First-principles data

Mg3W2B10 (space group C2/m) by PBE => formation energy -0.3 eV atom⁻¹
AgLaO3 (space group Pbcm) by PBE => formation energy -1.8 eV atom⁻¹
BiAs2Te3I3 (space group P31m, trigonal) by r2SCAN+rVV10 => formation energy -0.2 eV atom⁻¹
PbO2 (space group R-3m, rhombohedral) by r2SCAN+rVV10 => formation energy -0.9 eV atom⁻¹ [measured: PbO2 (rutile, P42/mnm): formation enthalpy = -277 kJ/mol (298 K)]
FeMn2Sr8N8 (space group C2/m, monoclinic) by r2SCAN => formation energy -0.8 eV atom⁻¹
Li5CsS3 (space group P4/nmm, tetragonal) by r2SCAN => formation energy -1.4 eV atom⁻¹
CrO2Cl2 (space group P2_1, monoclinic) by r2SCAN+rVV10 => formation energy -1.3 eV atom⁻¹
SnTl2S3 (space group P2_1/m, monoclinic) by r2SCAN => formation energy -0.5 eV atom⁻¹
GaMnLa2O6 (space group P2_1/c, monoclinic) by r2SCAN+U => formation energy -3.0 eV atom⁻¹
alpha-V2CoO6 by r2SCAN+U => formation energy -2.1 eV atom⁻¹
Fe2O3 (space group P6/mmm, hexagonal) by PBE => formation energy -1.0 eV atom⁻¹ [measured: Fe2O3 (trigonal, R-3c): formation enthalpy = -822.2 kJ/mol (293 K)]
Cr3P (space group I-4, tetragonal), spin polarization neglected by PBE => formation energy -0.4 eV atom⁻¹ [measured: Cr3P (I-4): formation enthalpy = -184 kJ/mol (give or take 0.017, at 298 K, from vapour pressures by Knudsen effusion)]
Al3CuRh4 (space group I4/mmm, tetragonal) by r2SCAN => formation energy -0.9 eV atom⁻¹
CrSrHO2 (space group Ama2, orthorhombic) by r2SCAN => formation energy -2.1 eV atom⁻¹
NaBa2CuO3 (space group P4/mmm) by PBE => formation energy -1.9 eV atom⁻¹
SmKTe2 (space group Fd-3m, cubic), spin polarization neglected by PBE => formation energy -1.4 eV atom⁻¹
Mn3CsO6 (space group Cm, monoclinic) by r2SCAN+U => formation energy -2.0 eV atom⁻¹
Cs2CoO3 (space group C2/m) by r2SCAN+U => formation energy -1.4 eV atom⁻¹
VCrLiCl6 (space group R3, rhombohedral) by r2SCAN+rVV10 => formation energy -1.8 eV atom⁻¹
EuLiSb (space group Pnma, orthorhombic) by r2SCAN+rVV10 => formation energy -1.1 eV atom⁻¹
CaNa2O2 (space group P-3m1, trigonal) by r2SCAN => formation energy -2.0 eV atom⁻¹
MnW3B4 (space group Amm2, orthorhombic) by r2SCAN => formation energy -0.4 eV atom⁻¹
ZrOS (space group R-3m, rhombohedral) by r2SCAN+D4 => formation energy -2.8 eV atom⁻¹
CaNi2Al5 (space group Immm) by r2SCAN => formation energy -0.5 eV atom⁻¹
RbFeN (space group P4/nmm) by r2SCAN+rVV10 => formation energy -0.1 eV atom⁻¹
Fe9Mn4Mg3As8 (space group P4mm, tetragonal) by r2SCAN => formation energy -0.3 eV atom⁻¹
InNbRu2 (space group Fm-3m, cubic) by r2SCAN => formation energy -0.4 eV atom⁻¹
NiFeH (space group P4/mmm, tetragonal) by r2SCAN => formation energy 0.0 eV atom⁻¹
ReVMg2O6 (space group R3, rhombohedral) by r2SCAN => formation energy -2.4 eV atom⁻¹
orthorhombic CoOHF by r2SCAN+rVV10 => formation energy -1.5 eV atom⁻¹
SiO2 (space group I-4m2, tetragonal) by PBEsol => formation energy -2.8 eV atom⁻¹ [measured: SiO2 (phase not stated): formation enthalpy = -217.5 kcal/mol, or -3.144 eV/atom (298 K, rotating bomb calorimetry)]
Al2CaP2 (space group P6_3/mmc, hexagonal) by PBEsol => formation energy -0.8 eV atom⁻¹